compound & symmetry & theory & remark & average volume per atom [Å^3/atom] & measured \\
\hline
RbCoBiCl6 & P312 & GGA-PBEsol & - & 30.7 & - \\
Co$_{6}$Cu$_{2}$IrRu$_{6}$ & Cm & GGA-PBEsol & not the ground state & 12.1 & - \\
Ag$_{3}$Ge & P6$_{3}$/mmc & GGA-PBEsol & - & 16.8 & - \\
Cd$_{4}$Po$_{2}$SSe & I$\bar{4}$ & PET-MAD-S 1.6 (machine-learned potential) & - & 32.1 & - \\
C$_{4}$Hf$_{2}$MoNb & R3m & r²SCAN & - & 11.6 & - \\
Ca$_{2}$LaN$_{2}$ & R$\bar{3}$m & PET-OMAD-S (machine-learned potential) & - & 21.8 & - \\
Pd$_{2}$SrY & Pm & GGA-PBEsol & doubtful: it relaxed to a cell whose proportions differ from the given one's by over 8% & 23.8 & - \\
lead hafnate & R$\bar{3}$ & HSE06 & doubtful: it relaxed to a cell whose proportions differ from the given one's by over 8% & 19.5 & PbHfO3 (Pbam): volume = 13.97 Å³/atom (diffraction) \\
ordered Ga$_{0.4}$Al$_{0.6}$N & C2/m & r²SCAN & - & 8.7 & - \\
Ir$_{3}$V & P6$_{3}$/mmc & r²SCAN & - & 13.8 & Ir3V (Pm-3m): volume = 13.83 Å³/atom (diffraction) \\
Ga$_{4}$TaW$_{2}$ & C2/m & r²SCAN & doubtful: a label or description may not fit the structure that was computed & 15.5 & - \\
ordered CdTe$_{0.25}$Se$_{0.75}$ & P$\bar{4}$3m & SevenNet-0 (machine-learned potential) & - & 31.5 & - \\
AgSeY$_{2}$ & Cmcm & PET-OMAD-S (machine-learned potential) & - & 23.6 & - \\
Sn$_{2}$SrTe$_{3}$ & Pmc2$_{1}$ & GGA-PBEsol & - & 32.5 & - \\
Mo$_{2}$N$_{4}$RuTi & P$\bar{3}$m1 & GGA-PBEsol & - & 9.7 & - \\
BiBrO$_{2}$Sn & Fmm2 & r²SCAN & - & 19.9 & - \\
LaZr2Ir2 & I4/mmm & r²SCAN & - & 22.8 & - \\
Fe$_{2}$PbSn$_{3}$ & Fmm2 & r²SCAN & - & 20.3 & - \\
InGaAl4P2Sb4 & Cm & r²SCAN+D3(BJ)-ATM+SOC & - & 26.6 & - \\
AuBrCa$_{2}$O$_{2}$ & R$\bar{3}$m & HSE06 & - & 20.0 & - \\
CaRhZn & Pnma & r²SCAN & - & 19.0 & - \\
As$_{5}$Ga$_{6}$Sb & P31m & PET-MAD-S 1.6 (machine-learned potential) & - & 23.8 & - \\
Ga$_{8}$MgPd$_{6}$ & R$\bar{3}$ & SevenNet-l3i5 (machine-learned potential) & - & 17.1 & - \\
Ge$_{5}$PbSe$_{6}$ & P$\bar{6}$2m & HSE12s & - & 23.7 & - \\
As$_{3}$Mg$_{2}$Nb & Cmc2$_{1}$ & GGA-PBEsol & - & 23.1 & - \\
MgCu2GeSe4 & I-42m & r²SCAN & - & 22.6 & - \\
Ca$_{2}$Cu$_{3}$ & P$\bar{3}$m1 & GGA-PBEsol & - & 23.0 & - \\
InKO$_{2}$ & P6$_{3}$/mmc & r²SCAN+D4 & - & 14.4 & - \\
C$_{2}$ClFLa$_{2}$N$_{4}$ & Pm & PET-MAD-S 1.6 (machine-learned potential) & - & 15.3 & - \\
SrZn$_{2}$ & P6$_{3}$/mmc & MACE-MPA-0 (machine-learned potential) & - & 22.8 & SrZn2 (Imma): volume = 24.28 Å³/atom (diffraction) \\
P$_{3}$SbSn$_{2}$Sr$_{4}$ & Cm & r²SCAN & - & 29.5 & - \\
LaMnO$_{6}$Sb & P312 & SevenNet-l3i5 (machine-learned potential) & - & 13.6 & - \\